Computed values

When unstrained Co2B (tetragonal CuAl2-type, I4/mcm) is measured, the ordered moment is 0.8 μB (for Co).
Q: What does LDA give for Co2B [I4/mcm] (+1.2% biaxial strain in the (001) plane)?
A: The average DOS within approximately ±0.2 eV of the Fermi level is 1.147 states/eV per atom, the spin polarization near the Fermi level is -46.99 %, the largest local spin magnetic moment μ<sub>spin</sub> is 0.781 μB, the MAE (positive for easy axis) is -0.028 meV per atom, the MAE density (easy axis if positive) is -0.544 MJ/m³ and the local orbital moment on the most magnetic species is 0.027 μB.

In the lab, C13H6S12 (P-1) shows a volume of 15.35 Å³/atom (150 K, diffraction).
Q: What does r2SCAN+D3(BJ) give for C<sub>13</sub>H<sub>6</sub>S<sub>12</sub> [P-1]?
A: The cell volume per atom is 15 Å³/atom.

Task: estimate the r²SCAN result for NiHgC<sub>6</sub>N<sub>6</sub> [Fm-3m].
Answer: calculated smallest direct gap 3.228 eV

Measurements on SiP (Cmc21) find a band gap of 1.71 eV.
Task: estimate the LDA result for orthorhombic SiP [Cmc2<sub>1</sub>].
Answer: calculated band-gap energy 1.1 eV

Q: What does TASK give for Cs<sub>4</sub>Mg<sub>2</sub>Cd<sub>2</sub>Sb<sub>3</sub>P [Fmm2] (under 1.5 GPa)?
A: The directional harmonic mean hole mass ⟨1/m<sub>h</sub>*⟩⁻¹ is 0.498 m₀.

Q: What does MACE-MPA-0 (machine-learned potential) give for HgZn<sub>4</sub>SeTe<sub>4</sub> [Cm] (under 3 GPa)?
A: The cell volume per atom is 28 Å³/atom.

Task: estimate the r²SCAN result for Au<sub>4</sub>SrAs<sub>2</sub> [R-3m].
Answer: enthalpy of formation -0.3 eV atom⁻¹

Q: What does r²SCAN give for InGa<sub>6</sub>N<sub>3</sub>As<sub>4</sub> [R3m]?
A: The crystal density is 5.677 g cm⁻³, the average nearest-neighbour interatomic distance is 2.160 Å, the unit-cell edge length a is 3.721 Å, the lattice constant c is 64.03 Å and the mean N-site bond distance (CN = 4) is 2.151 Å.

Task: estimate the MS-PBEl result for Zr<sub>3</sub>Fe<sub>2</sub>Cu [P4/mmm].
Answer: average DOS within approximately ±0.2 eV of the Fermi level 0.537 states/eV per atom

Q: What does r2SCAN+D3(BJ) give for TiAsS<sub>4</sub> [P2/m]?
A: The cell volume per atom is 20 Å³/atom.

Task: estimate the RPA@r2SCAN result for Ti6CoS2 [P-62m].
Answer: enthalpy of formation -0.8 eV atom⁻¹

In experiments on YCo2 (amorphous), the saturation moment per atom is 1.07 μB (per Co atom, extrapolated to 0 K).
Task: estimate the HSE06 result for cubic Laves phase YCo<sub>2</sub>.
Answer: net magnetic moment μ 0.6 μB per atom

Q: What does r²SCAN give for N<sub>3</sub>Cl [Cmc2<sub>1</sub>] (under 2 GPa)?
A: The electron band mass is 1.37 m₀.

Q: What does r2SCAN-L give for MnTeS<sub>2</sub> [R-3m] (ε<sub>biax</sub> = -2% in the (0001) plane)?
A: The average DOS within approximately ±0.2 eV of the Fermi level is 0.677 states/eV per atom, the ⟨v<sub>F</sub>⟩ is 4.044 10⁵ m/s, the spin polarization near the Fermi level is -37.98 % and the largest local spin magnetic moment μ<sub>spin</sub> is 2.097 μB.

Task: estimate the PBEsol result for Y<sub>2</sub>Pt<sub>10</sub>Al<sub>3</sub>Ga [Amm2].
Answer: calculated band-gap energy 0.0 eV

Task: estimate the PBEsol result for Sr<sub>2</sub>Ti<sub>2</sub>Sb<sub>2</sub>OF<sub>2</sub> [I4/mmm].
Answer: cell volume per atom 19 Å³/atom

Q: What does PBEsol give for GaO [P4<sub>1</sub>2<sub>1</sub>2]?
A: The polycrystalline shear modulus in the Voigt-Reuss-Hill approximation is 32.93 GPa, the modulus of elasticity (Hill average) is 88.54 GPa, the C11 is 103.6 GPa, the C12 is 83.60 GPa and the C13 is 76.69 GPa.

Q: What does PBEsol give for TaCo<sub>8</sub> [I4/mmm]?
A: The enthalpy of formation is 0.0 eV atom⁻¹.

Q: What does MS-PBEl give for YCd2Ga2 [I4/mmm]?
A: The average DOS within approximately ±0.2 eV of the Fermi level is 0.238 states/eV per atom.

Q: What does r2SCAN+D3(BJ) give for La<sub>2</sub>GeBr<sub>2</sub> [P-3m1]?
A: The cell volume per atom is 33 Å³/atom.

Task: estimate the CHGNet 0.3.0 (machine-learned potential) result for Fe<sub>5</sub>Co<sub>2</sub>Pt [R3m].
Answer: cell volume per atom 12 Å³/atom

Task: estimate the HSE06+D3 result for alpha-CF<sub>4</sub> [C2/c] (under 4 GPa) (remark: doubtful: two programs disagree under rVV10).
Answer: calculated band-gap energy 12.6 eV

Measurements on GeAsSe (Pnna) find a = 5.062, b = 10.117, c = 11.687 Å (diffraction, on the paper's own axes). Measurements on unstrained GeAsSe (Pnna) find a density of 5.03 g/cm³ (X-ray density, X-ray diffraction).
Task: estimate the r2SCAN+D3(BJ) result for GeAsSe [Pnna] (uniaxial strain ε = +1.5% along [100]).
Answer: unit-cell edge length a 5.158 Å, length of lattice vector b 10.11 Å, lattice constant c 11.82 Å, crystal density 4.881 g cm⁻³, average nearest-neighbour interatomic distance 2.393 Å and shortest bond length from Se to its first coordination sphere 2.359 Å

Task: estimate the PBEsol+DMFT result for MnCo<sub>2</sub>Al<sub>4</sub> [R-3m].
Answer: largest paramagnetic-state d-shell local moment at long times 2.670 μB and highest instantaneous on-site magnetic moment of the d electrons 2.987 μB

Task: estimate the HSE06 result for Ba<sub>2</sub>GaNbO<sub>6</sub> [P4/mmm] (uniaxial strain ε = -2.4% along [100]).
Answer: calculated smallest direct gap 2.588 eV, strain energy 6.486 meV per atom and stress along the uniaxial loading direction (positive for tension) -6.761 GPa

Task: estimate the LAK result for MgTaCo<sub>4</sub>Ga<sub>2</sub> [P4/mmm] (remark: doubtful: it includes the strain energy of another functional's geometry).
Answer: enthalpy of formation -0.1 eV atom⁻¹

Q: What does PBEsol+DMFT give for pyrochlore Y<sub>2</sub>Mo<sub>2</sub>O<sub>7</sub>?
A: The largest paramagnetic-state d-shell local moment at long times is 1.677 μB, the highest instantaneous on-site magnetic moment of the d electrons is 2.149 μB and the quasiparticle mass enhancement is 4.215.

Task: estimate the PET-OMat-S (machine-learned potential) result for Rh<sub>2</sub>Co<sub>8</sub>Ni [C2/m].
Answer: enthalpy of formation 0.0 eV atom⁻¹

Task: estimate the PBEsol result for SrMg<sub>2</sub>Cd<sub>2</sub> [I4/mmm] (remark: without LO-TO splitting).
Answer: highest-frequency Γ mode without LO–TO splitting 224 cm^-1

In experiments on BaTiO3 (Pm-3m), the band gap is 3.41 eV (thermal gap from high-temperature equilibrium conductivity (above 600 C), conductivity minimum vs PO2).
Q: What does PBEsol0 give for cubic perovskite BaTiO<sub>3</sub>?
A: The calculated band-gap energy is 3.8 eV.

Experimentally, La3NbO7 (phase not stated) has a band gap of 3.9 eV (powder).
Task: estimate the HSE06 result for La<sub>3</sub>NbO<sub>7</sub> [Cmcm].
Answer: calculated band-gap energy 4.5 eV

Task: estimate the HSE06 result for Sc2CoAs [Amm2] (+2.4% biaxial strain in the (010) plane).
Answer: average DOS within approximately ±0.2 eV of the Fermi level 0.033 states/eV per atom, strain energy 14.92 meV per atom and avg. in-plane stress (+ = tension) 5.615 GPa